First-principles data

## α-mercury sulfide, biaxial ε∥ = +1%, (0001) plane
r2SCAN+D3(BJ) results
length of lattice vector c: 9.494 Å
mass density: 7.892 g/cc
nearest-neighbor distance averaged over all atoms: 2.385 Å
shortest S–X distance (X in the first shell): 2.385 Å
first-shell S bond distance (max.): 2.385 Å
relative change in the (0001) interplanar spacing: -0.640 %
measured: unstrained HgS (cinnabar, P3121): a = 4.15, c = 9.51 Å, density = 8.19 g/cm³

## cubic indium monosulfide (InS) (space group F-43m)
optB88-vdW results
N(E) within ~0.2 eV of EF: 0.593 states/eV per atom
avg. Fermi velocity vF: 4.557 10⁵ m/s
energy relative to the R-3m phase: 264.0 meV per atom

## orthorhombic Ga5PAs3Sb (space group Imm2), at the lattice parameters of Al5PAs3Sb
GGA-PBEsol results
calculated band gap: 0.20 eV

## RuCo2Si3 (space group P4/mmm)
PET-OMAD-S (machine-learned potential) results
remark: without LO-TO splitting
highest Γ-point phonon frequency: 447 cm-1

## CuAu-ordered copper indium sulfide (space group P-4m2), biaxial ε∥ = -1%, (001) plane
HISS results
V/N: 21.1 Å³ per atom
measured: unstrained CuInS2 (I-42d): volume = 21.22 Å³/atom (diffraction)

## triclinic Mg2Cd2SeS3 (space group P1)
PET-MAD-S 1.6 (machine-learned potential) results
transverse sound velocity vt of the polycrystalline aggregate: 2.124 km/s
θD from the mean sound velocity: 246.2 K

## orthorhombic intermetallic Ta2AuAl (space group Cmm2), at the lattice parameters of Ta2AuZn
r²SCAN results
intrinsic resistivity at 300 K: 25.7 micro-ohm cm

## cubic intermetallic Ta2WCo (space group Fm-3m), at the lattice parameters of Ta2WRu
HSE results
N(E) within ~0.2 eV of EF: 0.451 states/eV per atom
spin polarization near the Fermi level: 46.03 %
maximum spin magnetic moment on a single atom: 1.822 Bohr magnetons

## trigonal intermetallic Ni2AuSn2 (space group P3m1), at 3 GPa
GGA-PBEsol results
lowest optical phonon frequency at Γ (imaginary shown as negative): 70.82 cm-1

## trigonal zinc sulfide (ZnS) (space group P3m1)
GGA-PBEsol results
lowest optical phonon frequency at Γ (imaginary shown as negative): 27.40 cm-1

## Ni3Al (space group Fm-3m)
r2SCAN+rVV10 results
V/N: 10.9 Å³ per atom

## Fe4Pd5 (space group I4/mmm)
r²SCAN results
remark: doubtful: the cell is unstable against strain in DFT
stiffness matrix element C11: 182.5 GPa
stiffness matrix element C12: 216.4 GPa
stiffness matrix element C13: 150.8 GPa
stiffness matrix element C33: 200.2 GPa
stiffness matrix element C44: -29.60 GPa